According to r2SCAN, Zr2V4Mo2Si3Ge in C2 has a V/N of 15.2 Å³/atom.
At the PBEsol level, Al<sub>4</sub>IrNiLu<sub>2</sub> in Amm2 (biaxially strained by -1.5% in the (010) plane) shows a V/N of 17.0 Å³/atom.
According to HSE06, SnTa<sub>3</sub>Ge<sub>5</sub> in C2 has an enthalpy of formation of -0.19 eV per atom.
At the PBEsol level, Ba3Ag3AuIn2 in Cm (-1% biaxial strain in the (100) plane) shows a density of electronic states g(E) within roughly 0.2 eV on either side of the Fermi level of 0.672 states/eV per atom, a strain energy of 1.293 meV per atom and a mean in-plane stress σ<sub>∥</sub> (positive = tensile) of -0.655 GPa.
According to SevenNet-0 (machine-learned potential), ZnW<sub>2</sub>C in R-3m (remark: doubtful: it relaxed to a cell whose proportions differ from the given one's by over 8%) has an elastic stiffness c44 of 43.57 GPa, a polycrystalline Poisson's ratio ν (Hill average) of 0.389, a speed of sound (longitudinal, polycrystalline) of 5.040 km/s, a shear sound speed (polycrystalline) of 2.152 km/s and a Θ<sub>D</sub> (elastic) of 304.4 K.
At the r2SCAN level, Al<sub>2</sub>WTi<sub>2</sub> in C2/m (biaxially strained by -1.2% in the (001) plane) shows a density of electronic states g(E) within roughly 0.2 eV on either side of the Fermi level of 0.621 states/eV per atom, a strain energy of 4.401 meV per atom and a mean in-plane stress σ<sub>∥</sub> (positive = tensile) of -3.874 GPa.
According to r2SCAN, Zn<sub>3</sub>Ga<sub>2</sub>RuLu<sub>3</sub> in P-62m has a crystallographic density D<sub>x</sub> of 9.564 g/cc, a mean nearest-neighbour distance of 2.682 angstrom, an a-axis length of 6.791 angstrom, a cell parameter along the c axis of 4.181 angstrom and a ⟨d⟩ from the Lu site to its 15 NNs of 3.194 angstrom.
At the BEEF-vdW level, BiSnAg in I4mm (remark: doubtful) shows a mean magnitude of the group velocity on the Fermi surface of 8.123 10⁵ m/s.
At the HSE06 level, PdZrSi in P6<sub>3</sub>mc shows a density of electronic states g(E) within roughly 0.2 eV on either side of the Fermi level of 0.197 states/eV per atom.
At the PBEsol level, CmCl<sub>3</sub> in P6<sub>3</sub>/m (+2.4% shear deformation between [11-20] and [1-100]) shows a mean nearest-neighbour distance of 2.824 angstrom, a d<sub>min</sub>(Cm–1NN) of 2.818 angstrom and a longest Cm bond length in the first coordination shell of 2.921 angstrom.
At the TASK level, WF<sub>4</sub> in I4/mmm shows a density of electronic states g(E) within roughly 0.2 eV on either side of the Fermi level of 0.786 states/eV per atom.
At the MACE-MPA-0 (machine-learned potential) level, BiInHg<sub>2</sub>Sr in C2/m (biaxially strained by +1% in the (010) plane) shows a strain energy of 0.648 meV per atom and a mean in-plane stress σ<sub>∥</sub> (positive = tensile) of 0.339 GPa.
At the HSEsol level, NiPt<sub>7</sub> in Fm-3m (-2% uniaxial strain parallel to [111]) shows a computed band-gap energy of 0.00 eV.
At the rMS-RPBEl level, BaP<sub>3</sub> in P2<sub>1</sub>/c (remark: doubtful: it includes the strain energy of another functional's geometry) shows an enthalpy of formation of -0.72 eV per atom.
At the PBEsol level, Co<sub>4</sub>NiGe<sub>2</sub> in R-3m (biaxially strained by -1.5% in the (0001) plane) shows an ε<sub>zz</sub> (z normal to the (0001) plane) of 1.005 %.
At the MACE-MPA-0 (machine-learned potential) level, RuCoMn<sub>3</sub>Ge<sub>3</sub> in P6<sub>3</sub>22 (remark: without LO-TO splitting) shows a highest phonon wavenumber at q = 0 (without LO–TO splitting) of 312 1/cm.
At the HSE06 level, Ba<sub>3</sub>As<sub>2</sub>S<sub>8</sub> in P-3m1 (biaxially strained by -1.5% in the (0001) plane) shows an electron band mass of 0.39 m0.
According to r2SCAN+D3(BJ), N in P-1 (-0.75% uniaxial strain along [010]) has a computed smallest valence-to-conduction band gap at the same k-point of 7.616 eV. As measured, N2 (Pa-3) has an optical gap of 8.5 eV (film, 6 K, VUV absorption).
According to r2SCAN, GaNi<sub>5</sub>P in P4/mmm has an elastic stiffness c33 of 319.0 GPa, an elastic stiffness c44 of 111.0 GPa, a polycrystalline Poisson's ratio ν (Hill average) of 0.292, a speed of sound (longitudinal, polycrystalline) of 6.400 km/s, a shear sound speed (polycrystalline) of 3.466 km/s and a Θ<sub>D</sub> (elastic) of 513.9 K.
According to SevenNet-l3i5 (machine-learned potential), ordered Sn<sub>0.5</sub>Ge<sub>0.5</sub>S in P4/mmm has a B<sub>0</sub> of 60 GPa.
According to PBEsol, CoEuGe<sub>3</sub> in I4mm (remark: doubtful: the average over energy may be far from the value at the Fermi level itself, and can even change the other way) has a density of electronic states g(E) within roughly 0.2 eV on either side of the Fermi level of 0.995 states/eV per atom and a spin polarization around the Fermi energy of 65.66 %.
At the AM05 level, Cu<sub>2</sub>Ni<sub>7</sub> in C2/m (lattice parameters set to Pd<sub>7</sub>Cu<sub>2</sub> values) shows a density of electronic states g(E) within roughly 0.2 eV on either side of the Fermi level of 2.023 states/eV per atom, a spin polarization around the Fermi energy of -79.94 % and a largest local magnetic moment (spin contribution) of 0.675 μB.
According to PET-OMat-S (machine-learned potential), In<sub>2</sub>Ni<sub>5</sub> in Cccm (biaxially strained by -3% in the (001) plane) has a V/N of 13.3 Å³/atom.
At the r2SCAN level, CrTi<sub>4</sub>N<sub>4</sub> in I4/m (biaxially strained by +2.4% in the (001) plane) shows an a-axis length of 6.749 angstrom, a cell parameter along the c axis of 4.184 angstrom, a crystallographic density D<sub>x</sub> of 5.219 g/cc, a mean nearest-neighbour distance of 2.028 angstrom, a shortest Ti–X distance (X in the first shell) of 2.018 angstrom and a longest Ti–neighbour distance in the first coordination sphere of 2.228 angstrom.